Calculated properties

the Hubbard-I limit (on PBEsol, with multiplets scaled to measurement) gives monoclinic LiEuO2 (P21/c, No. 14) a charge transfer energy ΔCT from the occupied bands to the 4f shell of 3.33 eV and a mean lanthanide oxidation state in the Hubbard-I limit of 3.
the Hubbard-I limit (on PBEsol, with multiplets scaled to measurement) gives Eu2MoO6 (I-42m) a charge transfer energy ΔCT from the occupied bands to the 4f shell of 3.4 eV and a mean lanthanide oxidation state in the Hubbard-I limit of 3.
the Hubbard-I limit (on PBEsol, with multiplets scaled to measurement) gives rhombohedral LiEuZn3O5 (R3m, No. 160) a charge transfer energy ΔCT from the occupied bands to the 4f shell of 3.27 eV and a mean lanthanide oxidation state in the Hubbard-I limit of 3.
the Hubbard-I limit (on PBEsol, with multiplets scaled to measurement) predicts that trigonal EuGeSbO6 (P312, No. 149) has a charge transfer energy ΔCT from the occupied bands to the 4f shell of 3.27 eV and a mean lanthanide oxidation state in the Hubbard-I limit of 3.
the Hubbard-I limit (on PBEsol, with multiplets scaled to measurement) gives tetragonal Eu2Hf2O7 (P-4m2, No. 115) a charge transfer energy ΔCT from the occupied bands to the 4f shell of 3.3 eV and a mean lanthanide oxidation state in the Hubbard-I limit of 3.
the Hubbard-I limit (on PBEsol, with multiplets scaled to measurement) gives monoclinic Eu(OH)2I (P21/m, No. 11) a charge transfer energy ΔCT from the occupied bands to the 4f shell of 2.2 eV and a mean lanthanide oxidation state in the Hubbard-I limit of 3.
the Hubbard-I limit (on PBEsol, with multiplets scaled to measurement) gives orthorhombic YbSBr (Pmmn, No. 59) a charge transfer energy ΔCT from the occupied bands to the 4f shell of 2.2 eV and a mean lanthanide oxidation state in the Hubbard-I limit of 3.
the Hubbard-I limit (on PBEsol, with multiplets scaled to measurement) gives monoclinic EuBeSbO5 (C2/c, No. 15) a charge transfer energy ΔCT from the occupied bands to the 4f shell of 3.2 eV and a mean lanthanide oxidation state in the Hubbard-I limit of 3.